Calculated properties

compound & space group & theory & result & experiment \\
\hline
CaCoGe2O6 & C2/c & r²SCAN+U & largest site-resolved magnetic moment 2.62 Bohr magnetons; magnetic polarization J 0.00 T; min(E_non-FM) − EFM -3 meV per magnetic atom & ordered moment = 3.28 μB (for Co, 1.4 K, neutron powder diffraction) \\
Ac₃TlO₆ & #36 & r2SCAN & maximum directional lattice thermal conductivity at 300 K from the Boltzmann transport equation with r2SCAN 3.71 W/(m·K) & - \\
Zn₃Au₉La & #12 & r2SCAN & mean atomic volume 18 Å3/atom & - \\
MgBeSi2P4 & I-4 & AMSET without the carriers' screening of phonons (r²SCAN's bands fitted to HSE06's, with spin-orbit coupling) & AMSET-calculated hole mobility μh at 900 K 20 cm² V⁻¹ s⁻¹; maximum p-type power factor at 900 K from AMSET 41.7 μW/(cm K²); p-type Seebeck coefficient S (10¹⁹ cm⁻³, 900 K, AMSET) 546 uV/K; p-type zT_max at 900 K for an assumed κ_lat 1.82; AMSET hole mobility along the second-best axis at 900 K 20 cm² V⁻¹ s⁻¹; Fröhlich scattering rate for holes in the pristine material at 900 K 84.2 per ps & - \\
Y₆Ca₂SrO₁₂ & #174 & r2SCAN & shear modulus μ 66 GPa; Young modulus 168 GPa & - \\
KNOF₂ & #62 & DD-r²SCANH & DD-r2SCANH minimum direct gap minus fundamental gap 0.03 eV & - \\
Hf₂BC & #63 & Ziman's formula (on r²SCAN's electron-phonon coupling, with PBEsol's spin-orbit correction) & (1/ρ)(dρ/dT) of the phonon-limited resistivity at 300 K in r2SCAN with any SOC correction 0.452 % per K & - \\
CaCN₂ & #166 & HSE06 & computed band gap 4.9 eV & - \\